Simulation summary

MgZn2SnSe4 (I-42m, no. 121) | DFT-LDA | volume per atom: 25.6 Å³ per atom
InAlPSb (R3m, no. 160), (11-20) surface, 6.3 Å thick layer | r2SCAN meta-GGA | VBM depth below vacuum: 5.19 eV
Ru4RhAl5 (P4/mmm, no. 123) | PET-OMAD-S (machine-learned potential) | polycrystalline shear modulus in the Voigt-Reuss-Hill approximation: 102.4 GPa | Hill Young's modulus E_H: 262.7 GPa | elastic stiffness coefficient c11: 309.2 GPa | elastic stiffness coefficient c12: 147.7 GPa | elastic stiffness coefficient c13: 147.2 GPa | elastic stiffness coefficient c33: 309.8 GPa
Si4GeSn3 (Cm, no. 8) | optB88-vdW | mean density of states in a window of roughly ±0.4 eV centred on E_F: 0.100 states/eV per atom
FeAlO4 (I41md, no. 109), (110) surface, 8.7 Å thick layer | r2SCAN meta-GGA (remark: not the ground state) | magnetic moment: 0.50 μ_B/atom
Ti2RhNiSb2 (R3m, no. 160), neutral titanium vacancy (10-fold site), simulation box of 24 atoms | r2SCAN meta-GGA | mean density of states in a window of roughly ±0.4 eV centred on E_F: 0.085 states/eV per atom
La2CuSn6 (Amm2, no. 38), (010) surface, 8.9 Å thick layer | DFT-LDA | mean density of states in a window of roughly ±0.2 eV centred on E_F: 0.512 states/eV per atom
InAl5As2Sb4 (P3m1), Sn substituting for Sb (site 3 of 4), 1 in 12 | AM05 (remark: doubtful: it includes the strain energy of another functional's geometry) | energy of substitution: 0.99 eV
Fe3W (Pm-3m, no. 221) | HSE06 hybrid DFT | mean density of states in a window of roughly ±0.4 eV centred on E_F: 0.415 states/eV per atom | spin polarisation in the vicinity of the Fermi level: -25.05 % | highest spin magnetic moment among all atomic sites: 1.906 Bohr magnetons
CaMg6Zn6 (P6/mmm), (10-11) surface, 8.4 Å film | optB88-vdW (remark: doubtful: it includes the strain energy of another functional's geometry) | surface energy σ: 1.09 J/m^2
Sr2SnO4 (P42/ncm, no. 138), substitutional arsenic impurity at the oxygen site (site 3 of 3), 1 out of 16 | HSE06 hybrid DFT | calculated largest spacing between adjacent energy levels near the Fermi level: 2.555 eV | calculated occupied-unoccupied gap: 0.000 eV; vs experimental value: undoped Sr2SnO4 (Cmce): optical gap 4.6 eV (roughly, at an unstated temperature, by optical absorption)
Cu4Zn3Al2 (P-3m1) | r²SCAN+rVV10 (remark: doubtful: it includes the strain energy of another functional's geometry) | ΔE_f: -0.14 eV per atom
Ga3NPSb (Cm) | r²SCAN+SOC | mean density of states in a window of roughly ±0.2 eV centred on E_F: 0.091 states/eV per atom
CoPtZn2 (Fm-3m, no. 225), (110) surface, 8.3 Å thick layer | PBEsol+DMFT | highest long-lived on-site d-electron moment in the paramagnetic (PM) phase: 1.327 Bohr magnetons | maximum instantaneous local moment of a d shell: 1.659 Bohr magnetons | quasiparticle mass enhancement 1/Z: 3.868
In2GaSe2S (P3m1, no. 156) | r²SCAN+D3(BJ) | a: 3.878 angstrom | c-axis length: 24.65 angstrom
MoSi2-type Au2Al, (101) surface, 15.6 Å thick layer | DFT-LDA | electron work function: 5.06 eV
PdGeS (Pca21, no. 29), neutral sulfur vacancy, 24-atom cell, chemical potentials of the pure elements | DFT-LDA (remark: doubtful: it includes the strain energy of another functional's geometry) | formation enthalpy: 2.67 eV
IrO3 (R-3c, no. 167), neutral oxygen interstitial, simulation box of 32 atoms | v2-sregTM | mean density of states in a window of roughly ±0.4 eV centred on E_F: 0.549 states/eV per atom
LaPt3Al2 (Cmcm), neutral La interstitial, 24-atom cell | revTPSS | mean density of states in a window of roughly ±0.4 eV centred on E_F: 0.450 states/eV per atom
Sc3SeS2 (Immm, no. 71), (100) surface, 5.5 Å thick layer | DFT (PBEsol) | electron work function: 3.00 eV
CdCN2 (R-3m, no. 166) | r2SCAN meta-GGA | a: 3.547 angstrom | c-axis length: 14.55 angstrom | density ρ: 4.790 g/cm^3 | mean NN distance: 1.514 angstrom | minimum nearest-neighbour distance: 1.228 angstrom; vs experimental value: a = 3.532, c = 14.555 Å (diffraction)
La3Ni4Ga2 (C2/m, no. 12) | r2SCAN meta-GGA | mean density of states in a window of roughly ±0.4 eV centred on E_F: 0.751 states/eV per atom
CaAgCu4 (F-43m, no. 216), neutral copper antisite on the silver site, simulation box of 24 atoms | HSE03 | mean density of states in a window of roughly ±0.4 eV centred on E_F: 0.337 states/eV per atom
ScAu2AgGa2 (P-3m1, no. 164), (11-20) surface, 4.4 Å thick layer | r2SCAN meta-GGA | electron work function: 4.42 eV
ScTiCu4GaAl (P4/mmm), Zn substituting for Cu, 1 in 16 | DFT (PBEsol) | energy of substitution: 0.27 eV
Ag2CuAlSe4 (I-4, no. 82), substitutional indium impurity at the copper site, 1 out of 4 | DFT-LDA | mean density of states in a window of roughly ±0.4 eV centred on E_F: 0.527 states/eV per atom
RbInBiH (R3m), Te substituting for Bi, 1 in 8 | r2SCAN meta-GGA | a: 4.766 angstrom | c-axis length: 20.05 angstrom | doped-site bond distance d_avg, averaged over the 3 nearest neighbours: 2.968 angstrom | ΔV_atom/V_atom: 1.368 %
Cu2GaAsSe4 (I-42m, no. 121), (100) surface, 5.7 Å thick layer | DFT (PBEsol) | E_vac − E_CBM: 5.57 eV
Sr4Au5Ge3 (Cm, no. 8), substitutional zinc impurity at the gold site (site 4 of 5), 1 out of 15 | HSE06 hybrid DFT | mean density of states in a window of roughly ±0.4 eV centred on E_F: 0.251 states/eV per atom
Mg3Nb6O11 (P-3m1, no. 164), substitutional zinc impurity at the magnesium site (4-fold site), 1 out of 6 | HSE06 hybrid DFT | calculated largest spacing between adjacent energy levels near the Fermi level: 1.222 eV | calculated occupied-unoccupied gap: 1.222 eV
antiperovskite La3InN (Pm-3m, no. 221) | DFT (PBEsol) | a: 5.064 angstrom | density ρ: 6.975 g/cm^3 | mean NN distance: 2.742 angstrom | N–neighbour distance averaged over the 6 closest atoms: 2.532 angstrom; vs experimental value: a = 5.128 Å, density 6.821 g/cm³ (cubic, calculated from X-ray lattice parameter)
MgZrNi2Bi2 (Fdd2), Ta substituting for Zr, 1 in 4 | r2SCAN meta-GGA | a: 8.769 angstrom | length of lattice vector b: 8.765 angstrom | c-axis length: 12.40 angstrom | doped-site bond distance d_avg, averaged over the 4 nearest neighbours: 2.540 angstrom | ΔV_atom/V_atom: -0.842 %